{"compound": "orthorhombic Al2Fe3Hf", "space_group": "Cmmm", "method": "MACE-MPA-0 (machine-learned potential)", "maximum zone-centre phonon frequency ω_max of the modelled cell [cm⁻¹]": 313.4}
{"compound": "D019 SnTi3", "space_group": "P63/mmc", "method": "PBEsol+SOC", "calculated band gap [eV]": 0.00}
{"compound": "monoclinic Y2Se3", "space_group": "C2/m", "system": "-1.5% equibiaxial strain in (001)", "method": "r2SCAN", "calculated band gap [eV]": 1.58}
{"compound": "monoclinic Ge5Si3", "space_group": "Cm", "method": "PBEsol", "remark": "without LO-TO splitting", "highest optical phonon frequency at Γ [cm⁻¹]": 401}
{"compound": "gamma-Ni2SiO4", "system": "-1.6% equibiaxial strain in (110)", "method": "HSE06", "remark": "without LO-TO splitting", "highest optical phonon frequency at Γ [cm⁻¹]": 866, "experimental value": "unstrained Ni2SiO4 (Fd-3m): highest zone-centre phonon 848 cm⁻¹ (Raman)"}
{"compound": "triclinic In2HgMgF10", "space_group": "P-1", "method": "LDA", "electron band mass [m_0]": 0.49}
{"compound": "PdPt5Cu2", "space_group": "I4/mmm", "method": "EAM (force field)", "polycrystalline transverse sound velocity [km/s]": 2.008, "θD from elastic constants [K]": 280.4}
{"compound": "orthorhombic HfZr3N4", "space_group": "Pmm2", "method": "SevenNet-0 (machine-learned potential)", "polycrystalline shear modulus in the Voigt-Reuss-Hill approximation [GPa]": 103.9, "polycrystalline Young's modulus (Hill) [GPa]": 273.9, "Poisson's ratio (Hill)": 0.318, "polycrystalline longitudinal elastic wave velocity vl [km/s]": 6.691, "polycrystalline transverse sound velocity [km/s]": 3.458, "θD from elastic constants [K]": 501.5}